Calculated properties

Crystal; Symmetry; lab value; Functional; Energy of formation [eV per atom]
Cu3Mn4F14; P3; -; DFT (r2SCAN); -2.4
Rb2La2ZnS5; P3m1; -; r²SCAN+rVV10; -1.9
La2MgReO6; R-3; -; DFT (r2SCAN); -3.0
NpGeO4; I41/amd; -; DFT (PBE); -2.3
LaTi3Bi4; Fmmm; -; DFT (PBE); -0.5
V2OCl2; Fddd; -; r²SCAN+U; -1.6
CsLiSe; P4/nmm; -; HSEsol; -1.3
Rb2AuSn; I-42m; -; DFT (PBE); -0.3
Lu5Ir6Ge6; Im-3m; -; DFT (r2SCAN); -0.9
beta-bismuth(III) fluoride; -; formation enthalpy = -899.6 kJ/mol (solution calorimetry); r²SCAN+rVV10; -2.7
K3Bi4Se8; R-3m; -; r²SCAN+rVV10; -0.8
CsMnCrTe2; Cccm; -; DFT (r2SCAN); -0.8
LiBaAl2Si2; P-3m1; -; DFT (r2SCAN); -0.3
vacancy-ordered double perovskite cesium hexachloropalladate; -; -; DFT (PBE); -1.3
PbAs2O6; P-31m; -; hybrid DFT (HSE06); -1.3
Cs2HfI6; Fm-3m; -; r²SCAN+rVV10; -1.5